At the HSE06 level, HfTiMoPd in P4mm shows a volume of 16.9 Å³ per atom.

At the PET-OMAD-S (machine-learned potential) level, Al$_2$MgSe$_4$ in I-42m (-1.5% biaxial strain in the (001) plane) shows a volume of 24.2 Å³ per atom.

According to HSE06, TaRuNiCu in P-1 has a volume of 13.2 Å³ per atom.

According to MACE-MPA-0 (machine-learned potential), MgCd3Se4 in P-43m has a volume of 29.4 Å³ per atom.

At the r2SCAN level, Ga$_5$P$_4$Bi in R3m shows a volume of 22.3 Å³ per atom.

According to r2SCAN, normal spinel Al$_2$MgO$_4$ (-1% biaxial strain in the (110) plane) has a volume of 9.3 Å³ per atom. In the lab, unstrained Al2MgO4 (Fd-3m) shows a volume of 9.42 Å³/atom (diffraction).

At the TM level, L1₁-ordered CuPt shows a volume of 13.4 Å³ per atom.

According to LDA, Hf4N in Cmmm has a volume of 17.6 Å³ per atom.

According to optB88-vdW, Mo$_2$WS$_2$Se$_4$ in Cm (+1.2% uniaxial strain along [010]) has a volume of 20.5 Å³ per atom.

According to r2SCAN+SOC, Ag$_2$MgSr$_2$Ba in I4mm has a volume of 33.4 Å³ per atom.

According to PBEsol+D3(BJ), As2OS2 in P1 (remark: doubtful: it relaxed to a cell whose proportions differ from the given one's by over 8%) has a volume of 17.2 Å³ per atom.

At the optB86b-vdW level, L12 Pt3Ag in Pm-3m (+1% uniaxial strain along [110]) shows a volume of 15.7 Å³ per atom. Experiment gives unstrained Pt3Ag (Pm-3m) a volume of 14.83 Å³/atom (diffraction).

At the PBEsol level, CuCo$_2$Nb$_3$ in P-3m1 shows a volume of 14.0 Å³ per atom.

According to vdW-DF3-opt1, Li$_2$O in Pnma (-1.2% biaxial strain in the (001) plane) has a volume of 7.5 Å³ per atom. As measured, unstrained Li2O (Fm-3m) has a volume of 8.22 Å³/atom (diffraction).

At the r2SCAN+D3(BJ) level, Sc$_2$O$_2$BrI in P4mm shows a volume of 19.4 Å³ per atom.

At the PBEsol level, Al7P2Sb5 in R3m shows a volume of 26.5 Å³ per atom.

According to EAM (force field), Cu$_4$Ti$_3$ in I4/mmm (+2% biaxial strain in the (001) plane) has a volume of 14.6 Å³ per atom. Experimentally, unstrained Cu4Ti3 (I4/mmm) has a volume of 13.86 Å³/atom (diffraction).

According to HSEsol, SnNiF$_6$ in R-3 (at 5 GPa) has a volume of 11.5 Å³ per atom. In the lab, SnNiF6 (R-3) at ambient pressure shows a volume of 13.18 Å³/atom (diffraction).

At the MACE-MPA-0 (machine-learned potential) level, CsKBi2O4 in C2 shows a volume of 24.5 Å³ per atom.

According to LDA, CdCaSrI$_6$ in P312 has a volume of 37.7 Å³ per atom.

At the LDA level, Zn$_2$K$_3$RbAs$_2$H$_2$ in Pm shows a volume of 24.3 Å³ per atom.

According to LDA, VCr2 in I4/mmm has a volume of 11.3 Å³ per atom.

According to TM, Mg$_4$N$_2$BrI in R-3m has a volume of 16.1 Å³ per atom.

According to PBEsol, WYO$_4$ in Cmmm has a volume of 12.8 Å³ per atom.